crystal & symmetry & case & functional & remark & result & measured \\
\hline
Nb3 V1 & Fm-3m & - & DFT (PBEsol) & - & lowest q = 0 optical phonon frequency ν_opt (minus sign if imaginary) 179.9 cm^-1; electron-phonon coupling parameter 1.420; electronic MFP λe (T = 300 K) 2.064 nm & - \\
Ti3RuRh2 & P4/mmm & - & HSE06 hybrid DFT & - & lowest q = 0 optical phonon frequency ν_opt (minus sign if imaginary) 100.3 cm^-1 & - \\
Al1 Co2 Si2 & P-3m1 & +1% (0001) biaxial strain & HSE06 hybrid DFT & - & lowest q = 0 optical phonon frequency ν_opt (minus sign if imaginary) 226.1 cm^-1 & - \\
As3 In4 Sb1 & R3m & - & N12 & - & lowest q = 0 optical phonon frequency ν_opt (minus sign if imaginary) 32.01 cm^-1 & - \\
Cd2 Mg1 S6 Zn3 & Pmm2 & - & DFT (PBEsol) & - & lowest q = 0 optical phonon frequency ν_opt (minus sign if imaginary) 41.19 cm^-1; mean clamped-ion dielectric constant 5.814; lattice thermal conductivity (κxx + κyy + κzz)/3 at 300 K 8.756 W/(m·K); directionally averaged lattice thermal conductivity at 300 K without isotope scattering 9.139 W/(m·K); long-wavelength refractive index n∞ averaged over polarisation directions 2.411 & - \\
NaBiTi2O6 & Imm2 & - & DFT (PBEsol) & - & lowest q = 0 optical phonon frequency ν_opt (minus sign if imaginary) -76.92 cm^-1; mean clamped-ion dielectric constant 7.299; long-wavelength refractive index n∞ averaged over polarisation directions 2.702 & NaBiTi2O6 (alloy, R3c): refractive index = 2.321 (film, transmission fringes) \\
MgCd4O5 & I-4 & -2.25% uniaxial strain along [001] & HSE06 hybrid DFT & - & lowest q = 0 optical phonon frequency ν_opt (minus sign if imaginary) 87.60 cm^-1 & - \\
CdZn3O4 & P-4m2 & +0.5% uniaxial strain along [001] & DFT (PBEsol) & - & lowest q = 0 optical phonon frequency ν_opt (minus sign if imaginary) 62.92 cm^-1 & - \\
Co2 Cr1 Ta2 V1 & C2/m & - & DFT (PBEsol) & - & lowest q = 0 optical phonon frequency ν_opt (minus sign if imaginary) 99.05 cm^-1 & - \\
Cs1 Li1 O4 S1 & F-43m & - & DFT (PBEsol) & doubtful: two programs disagree under PBEsol & lowest q = 0 optical phonon frequency ν_opt (minus sign if imaginary) 27.98 cm^-1 & - \\
Sc4PAsBiSb & P2/m & - & DFT (PBEsol) & - & lowest q = 0 optical phonon frequency ν_opt (minus sign if imaginary) 75.23 cm^-1 & - \\
chalcostibite CuSbS2 & Pnma & +1% uniaxial strain along [001] & DFT (PBEsol) & - & lowest q = 0 optical phonon frequency ν_opt (minus sign if imaginary) 31.35 cm^-1; lattice thermal conductivity (κxx + κyy + κzz)/3 at 300 K 3.257 W/(m·K); directionally averaged lattice thermal conductivity at 300 K without isotope scattering 3.269 W/(m·K) & unstrained CuSbS2 (Pnma): thermal conductivity = 1.5 W/(m K) (300 K) \\
Al5 As1 N2 P2 & R3m & - & DFT (PBEsol) & - & lowest q = 0 optical phonon frequency ν_opt (minus sign if imaginary) 50.69 cm^-1 & - \\
As2 Bi1 Cs1 Zn4 & P4/mmm & at a pressure of 0.5 GPa & r2SCAN meta-GGA & - & lowest q = 0 optical phonon frequency ν_opt (minus sign if imaginary) -42.31 cm^-1 & - \\
Ag1 Ti1 & Pmma & - & HSE06 hybrid DFT & - & lowest q = 0 optical phonon frequency ν_opt (minus sign if imaginary) 87.08 cm^-1 & - \\
Mn2 Y1 Zn1 & R3m & - & PET-OMat-S (machine-learned potential) & - & lowest q = 0 optical phonon frequency ν_opt (minus sign if imaginary) 119.4 cm^-1 & - \\